First-principles data

Calculations on Ag6Mo10O33 in P-1, triclinic with BLYP (remark: it relaxed far from the starting structure) yield a computed least direct gap of 1.83 eV. With optB86b-vdW, we obtain for Nb2AlC MAX phase in P63/mmc (remark: the same as without the splitting, since it is a metal in optB86b-vdW) a highest phonon at Γ with LO-TO splitting of 640 cm⁻¹. Calculations on paramelaconite (Cu4O3) with r²SCAN+D4 yield a spin moment of Cu of 0.57 μB. In the lab, it shows an ordered moment of 0.46 μB (single crystal, for Cu, single-crystal neutron diffraction). With r²SCAN, we obtain for Na2O in Fm-3m, cubic a cohesive energy of 3.02 eV per atom. When it is measured, the cohesive energy is 210.8 kcal/mol (antifluorite). Calculations on CeRh3 in Pm-3m with r²SCANh yield a formation energy of -0.71 eV/atom. With r²SCAN, under hydrostatic pressure, we obtain for TbPO4 in I4_1/amd, tetragonal a bulk modulus of 148 GPa. With optB86b-vdW, we obtain for AuSe in C2/m a volume of 23.2 Å³/atom. As measured, AuSe (C2/m) has a volume of 23.02 Å³/atom (diffraction). Calculations on L12 YPt3 in Pm-3m, cubic with rev-vdW-DF2 yield a volume of 17.2 Å³/atom. Experiment gives YPt3 (Pm-3m) a volume of 16.93 Å³/atom (diffraction).